Calculated properties

Within PBEsol, InGa₂As₃ (indium gallium arsenide) [P3m1] is found to have a volume of 24.5 Å3/atom.
IrRh intermetallic [P4/mmm] ((001) plane strained biaxially by -2.25%, remaining dimensions unchanged) was studied in PET-OMAD-S (machine-learned potential), where its total energy per atom referenced to zero strain equals 35.27 meV/atom and its average in-plane stress (σ_xx + σ_yy)/2 (tensile > 0) equals -19.18 GPa.
Within PBEsol, α-CsPbI₃ [Pm3̄m] (at 1 GPa) is found to have a volume of 46.7 Å3/atom. In the lab, CsPbI3 (Pnma) at ambient pressure shows a volume of 44.39 Å³/atom (293 K, diffraction).
MgO (magnesium oxide) ((111) plane strained biaxially by +1.5%) was studied in r2SCAN, where its ε(0) equals 10.5. Experiment gives unstrained MgO (periclase, Fm-3m) a static permittivity of 9.8.
1T-PtSe2 [P-3m1] (+1% biaxial strain in the (0001) plane) was studied in PBE+D3(BJ), where its calculated bandgap energy equals 0.00 eV. Experimentally, PtSe2 (1T, P-3m1) has a band gap of 0.62 eV (film, bilayer, scanning tunneling spectroscopy).
ordered Hf₀.₆Ti₀.₄N [R3̄m] (-1% uniaxial deformation along [112̄0]) was studied in MACE-MPA-0 (machine-learned potential), where its volume equals 10.8 Å3/atom.
HfTaN2 [P-6m2] (+1% uniaxial strain along [0001]) was studied in PET-OMAD-S (machine-learned potential), where its lowest ω_opt(Γ) (< 0 if imaginary) equals 110.4 cm⁻¹.
Within PBEsol, EuSnN2 [P3m1] (+1.6% biaxial strain in the (0001) plane) is found to have a magnetization M of 1.64 μB per atom.
chalcopyrite CdSnAs₂ was studied in PBEsol, where its volume equals 28.0 Å3/atom.
ordered Ge₀.₅Si₀.₅S₂ [I4̄] (+3% [001] uniaxial strain, lateral dimensions fixed) was studied in PET-OMat-S (machine-learned potential), where its lowest ω_opt(Γ) (< 0 if imaginary) equals 93.04 cm⁻¹.
Within revTPSS, B2 NiGa [Pm-3m] (-3% biaxial strain in the (110) plane) is found to have a volume of 11.4 Å3/atom. Experimentally, unstrained NiGa (Pm-3m) has a volume of 12.09 Å³/atom (diffraction).
β-FeB (FM) was studied in LDA, where its mean density of states in a window of roughly ±0.2 eV centred on E_F equals 0.801 states/eV per atom, its spin polarisation near the Fermi level equals -76.57 % and its largest atomic spin magnetic moment equals 1.121 Bohr magnetons. Experiment gives FeB (Pnma) an ordered moment of 1.1 μB (for Fe, 4 K, magnetisation).